Computed values

HSEsol predicts that Al4As3Sb [R3m, rhombohedral] (uniaxial [0001] strain of +1%) has a calculated band gap of 1.1 eV. DFT (LDA) predicts that Ga5AlP3As3 [P3m1, trigonal] has an electron effective mass m* of 0.08 m_e. PET-OMat-S (machine-learned potential) predicts that Ni2CuSn [Pmmn, orthorhombic] has an E_f of -0.1 eV per atom. rev-vdW-DF2 predicts that GaBr2 [Cm] has a calculated lowest direct bandgap of 2.932 eV. DFT-r2SCAN gives CoGaGe [Pnma, orthorhombic] (ε_biax = -1.5% in the (001) plane) a longest Co–neighbour distance in the first coordination sphere of 2.641 Å and a relative change in the (001) interplanar spacing of 1.436 %. DFT-PBEsol predicts that NiTiO3 [R32] (R32 order with 88% unlike pairs) (remark: not the ground state) has a largest on-site spin moment of 1.493 μ_B and an energy difference ΔE with respect to the R-3 arrangement having 25% dissimilar-atom pairs of 21.36 meV atom⁻¹. In experiments on NiTiO3 (R-3), the ordered moment is 2.25 μB (for Ni). SevenNet-l3i5 (machine-learned potential) predicts that Sc5Hf3C8 [R-3m, rhombohedral] has a C44 of 132.0 GPa, a ν_VRH of 0.209, a longitudinal sound speed in the polycrystalline material of 7.017 km/s, an isotropic aggregate V_S of 4.258 km/s and a Debye temperature from elastic constants of 600.1 K. DFT-r2SCAN predicts that Fe2Co2In [R-3m, rhombohedral] has a magnetic moment of 1.8 μB/atom. DFT-HSE06 predicts that monoclinic Ag2CO3 has a cell length a of 3.407 Å, a lattice parameter b of 9.687 Å, a length of lattice vector c of 4.970 Å, a D_calc of 5.627 g/cm3, a mean NN distance of 1.590 Å and an angle β between the conventional lattice vectors a and c of 97.19 degrees. In experiments on it, a = 4.852, b = 9.553, c = 3.255 Å (diffraction structure refinement, on the paper's own axes) and the density is 6.077 g/cm³ (monoclinic, 293 K). MS-PBEl predicts that IrCo2GeSi2 [Amm2, orthorhombic] has a magnetic moment of 0.2 μB/atom. DFT (LDA) predicts that Fe2Ru9Cu [P4/mmm] has a magnetic moment of 0.0 μB/atom. HSE12s predicts that chalcopyrite CuAlTe2 (under uniaxial strain of +1.6% in the [100] direction, other dimensions fixed) has a calculated band gap of 2.3 eV. As measured, unstrained CuAlTe2 (I-42d) has a band gap of 2.06 eV (approximate). PET-MAD-S 1.6 (machine-learned potential) gives Ti3Ta2NbGe4 [Amm2, orthorhombic] (ε_biax = +1% in the (001) plane) an energy difference ΔE with respect to the unstrained lattice of 2.646 meV atom⁻¹ and a mean in-plane normal stress in the tension-positive convention of 2.604 GPa. DFT-PBEsol predicts that TaMo15 [Pm-3m, cubic] ((001) biaxial strain, ε_∥ = +1.5%, ε_⊥ = 0) has an electronic DOS in a window of about ±0.4 eV centered on the Fermi energy of 0.622 states/eV per atom and a mean in-plane normal stress in the tension-positive convention of 9.226 GPa. DFT-PBEsol predicts that Ta4Ir5Bi5 [I-4, tetragonal] (in the unit cell of Ta4Ir5Sb5) has an electron effective mass m* of 0.65 m_e. GFN1-xTB (tight binding) predicts that Ga5N4Sb [R3m] (+0.5% biaxial strain in the (0001) plane) has an energy difference ΔE with respect to the unstrained lattice of 0.455 meV atom⁻¹ and a mean in-plane normal stress in the tension-positive convention of 0.931 GPa. DD-r2SCANH gives MgB2GeN4 [I-42m, tetragonal] a calculated band gap of 5.1 eV. DFT-r2SCAN predicts that MgPd4Zn3 [P4/mmm, tetragonal] has a cell length a of 4.119 Å, a length of lattice vector c of 6.737 Å, a D_calc of 9.388 g/cm3 and a mean NN distance of 2.645 Å. DFT-r2SCAN gives Sc6AlGaO [P42/mmc, tetragonal] a D_calc of 3.745 g/cm3, a mean NN distance of 2.387 Å, a cell length a of 6.214 Å and a length of lattice vector c of 8.783 Å. LAK predicts that CaAu2 [P6/mmm] has an average volume per atom of 24 Å³ per atom. When CaAu2 (Imma) is measured, the volume is 21.88 Å³/atom (diffraction). DFT-r2SCAN gives orthorhombic Cu2ZnSiSe4 (ε_biax = +1% in the (010) plane) an energy difference ΔE with respect to the unstrained lattice of 1.612 meV atom⁻¹ and a mean in-plane normal stress in the tension-positive convention of 1.254 GPa. MACE-MPA-0 (machine-learned potential) predicts that Co9AgSn2 [P-3m1, trigonal] has an average volume per atom of 13 Å³ per atom. r2SCAN+rVV10 predicts that Ba3Ta2CrO9 [P-3m1, trigonal] (uniaxial [0001] strain of +2%) has an electronic DOS in a window of about ±0.4 eV centered on the Fermi energy of 0.142 states/eV per atom, a near-E_F spin polarization of -65.92 %, a largest on-site spin moment of 2.313 μ_B, an energy difference ΔE with respect to the unstrained lattice of 4.290 meV atom⁻¹ and a σ (uniaxial, tension positive) of 5.185 GPa. rev-vdW-DF2 predicts that HfTiVS6 [P312, trigonal] has an average volume per atom of 19 Å³ per atom.